DFT results

* Ti2CaO5 [C2, no. 5]: MACE-MPA-0 (machine-learned potential) cell volume per atom 12.3 Å3/atom
* BaSiN2 [I-42d, no. 122], biaxial ε_∥ = +0.8%, (110) plane: RS-DDH calculated lowest direct band-gap energy E_dir 3.887 eV; vs measured: unstrained BaSiN2 (Cmce): band gap = 4.1 eV (powder, diffuse reflectance)
* Zn2OS [I-42d, no. 122]: GGA-PBEsol (remark: doubtful) direction-averaged optical dielectric constant 5.917, orientationally averaged refractive index in the long-wavelength limit 2.433
* Sn2Co2LaB [P4/mmm, no. 123]: HSE enthalpy of formation -0.26 eV per atom
* FeCl4 [Cmmm]: PBEsol+SOC largest on-site spin moment 1.774 μ_B, maximum absolute local orbital moment 0.071 μ_B
* CuNbHf [P4/nmm, no. 129], lattice parameters set to HfMoCu values: GGA-PBEsol average nearest-neighbour interatomic distance 2.659 angstrom, average distance from the Nb site to its 14 nearest neighbors 2.981 angstrom
* Hf2NiAl3 [R-3m]: PET-OMat-S (machine-learned potential) cell volume per atom 16.3 Å3/atom
* Sc2SbBi [P63/mmc, no. 194], biaxial ε_∥ = +1%, (0001) plane: WC electronic density of states near the Fermi level (within about 0.2 eV) 0.235 states/eV per atom
* CuRbCs4O2Se [P4/mmm, no. 123]: r²SCAN cell volume per atom 35.2 Å3/atom
* Ba2CN2BrI [Cm, no. 8]: r²SCAN (remark: without LO-TO splitting) highest-frequency Γ mode without LO–TO splitting 2000 1/cm
* Mg5SeTe4 [I-4m2, no. 119], -3% biaxial strain parallel to (001), zero out-of-plane strain: r²SCAN total (electronic + ionic) dielectric constant 6.9
* stibnite Sb2S3 [Pnma], +4.5% biaxial strain in the (001) plane: PET-OMat-S+D3(BJ) (machine-learned potential) strain energy 16.86 meV per atom, avg. in-plane stress (+ = tension) 2.381 GPa